{"formula": "C8H8N2Br2", "sg": "C2/m", "xc": "r2SCAN+rVV10 shifted to the HSE06 gap", "refractive index extrapolated to infinite wavelength": 1.72, "optical permittivity ε_opt": 2.97, "refractive index at a wavelength of 589 nm": 1.75, "long-wavelength Δn": 0.266, "birefringence at 589 nm": 0.290, "reciprocal dispersive power": 41}
{"formula": "LiPm2FeO6", "sg": "R-3", "xc": "r2SCAN+U shifted to the HSE06 gap", "refractive index extrapolated to infinite wavelength": 2.49, "optical permittivity ε_opt": 6.22, "refractive index at a wavelength of 589 nm": 2.74, "long-wavelength Δn": 0.027, "birefringence at 589 nm": 0.018, "threshold energy for direct absorption of 1 per micrometer [eV]": 2.82}
{"formula": "Li6RuN4", "sg": "P42/nmc", "xc": "r2SCAN shifted to the HSE06 gap", "refractive index extrapolated to infinite wavelength": 2.56, "optical permittivity ε_opt": 6.56, "refractive index at a wavelength of 589 nm": 3.88, "long-wavelength Δn": 0.315, "birefringence at 589 nm": 0.713, "threshold energy for direct absorption of 1 per micrometer [eV]": 1.81}
{"formula": "LiAm(CO3)2", "sg": "C2/c", "xc": "r2SCAN shifted to the HSE06 gap", "refractive index extrapolated to infinite wavelength": 1.74, "optical permittivity ε_opt": 3.01, "refractive index at a wavelength of 589 nm": 1.76, "long-wavelength Δn": 0.165, "birefringence at 589 nm": 0.179, "reciprocal dispersive power": 36}
{"formula": "Bi4V2O11", "sg": "P21/c", "measured": "Bi2VO5.5 (alloy): refractive index = 2.42 (visible range, exact wavelength not stated; sol-gel film annealed at 650 C, spectroscopic ellipsometry)", "xc": "r2SCAN shifted to the HSE06 gap", "refractive index extrapolated to infinite wavelength": 2.33, "optical permittivity ε_opt": 5.43, "refractive index at a wavelength of 589 nm": 2.44, "long-wavelength Δn": 0.030, "birefringence at 589 nm": 0.039, "reciprocal dispersive power": 17}
{"formula": "PdSe6Cl2", "sg": "P2_1/c", "xc": "r2SCAN+rVV10 shifted to the HSE06 gap", "refractive index extrapolated to infinite wavelength": 2.68, "optical permittivity ε_opt": 7.20, "refractive index at a wavelength of 589 nm": 3.12, "long-wavelength Δn": 0.680, "birefringence at 589 nm": 0.962, "threshold energy for direct absorption of 1 per micrometer [eV]": 2.08}
{"formula": "phosphorus tetroxide (P4O8)", "sg": "C2/c", "xc": "r2SCAN+rVV10 shifted to the HSE06 gap", "refractive index extrapolated to infinite wavelength": 1.69, "optical permittivity ε_opt": 2.86, "refractive index at a wavelength of 589 nm": 1.71, "long-wavelength Δn": 0.079, "birefringence at 589 nm": 0.084, "reciprocal dispersive power": 49}
{"formula": "GdY2SbO7", "sg": "Cmcm", "xc": "r2SCAN shifted to the HSE06 gap", "refractive index extrapolated to infinite wavelength": 1.94, "optical permittivity ε_opt": 3.76, "refractive index at a wavelength of 589 nm": 1.97, "long-wavelength Δn": 0.006, "birefringence at 589 nm": 0.006, "reciprocal dispersive power": 44}
{"formula": "bismuth telluride (Bi2Te3)", "sg": "C2/m", "measured": "Bi2Te3 (R-3m): refractive index = 9.2 (single crystal, at 11000 nm, 118 K, infrared); Bi2Te3 (phase not stated): electronic permittivity = 85 (in the basal plane, 15 K, infrared reflectance)", "xc": "r2SCAN shifted to the HSE06 gap + spin-orbit coupling", "refractive index extrapolated to infinite wavelength": 5.39, "optical permittivity ε_opt": 29.1, "refractive index at a wavelength of 589 nm": 4.67, "long-wavelength Δn": 1.064, "birefringence at 589 nm": 1.278, "threshold energy for direct absorption of 1 per micrometer [eV]": 0.45}
{"formula": "C10H14CuO4", "sg": "P2_1/c", "xc": "r2SCAN+rVV10 shifted to the HSE06 gap", "refractive index extrapolated to infinite wavelength": 1.70, "optical permittivity ε_opt": 2.91, "refractive index at a wavelength of 589 nm": 1.74, "long-wavelength Δn": 0.191, "birefringence at 589 nm": 0.219, "reciprocal dispersive power": 28}
{"formula": "CsTbBeSe3", "sg": "Cmcm", "xc": "r2SCAN+rVV10 shifted to the HSE06 gap", "refractive index extrapolated to infinite wavelength": 2.25, "optical permittivity ε_opt": 5.07, "refractive index at a wavelength of 589 nm": 2.37, "long-wavelength Δn": 0.110, "birefringence at 589 nm": 0.155, "reciprocal dispersive power": 13}
{"formula": "KTaVO5", "sg": "C2/c", "xc": "r2SCAN+U shifted to the HSE06 gap", "refractive index extrapolated to infinite wavelength": 2.06, "optical permittivity ε_opt": 4.26, "refractive index at a wavelength of 589 nm": 2.20, "long-wavelength Δn": 0.096, "birefringence at 589 nm": 0.207, "threshold energy for direct absorption of 1 per micrometer [eV]": 2.38}